Simulation summary

CaSnO3 (R-3, No. 148), (0001) biaxial strain, ε = -2% by DFT-PBEsol → volume 13.0 Å³/atom; vs experimental value: unstrained CaSnO3 (R-3): volume 13.29 Å³/atom (diffraction)
Ba2MoO4 (I4/mmm) by DFT-PBEsol → volume 15.1 Å³/atom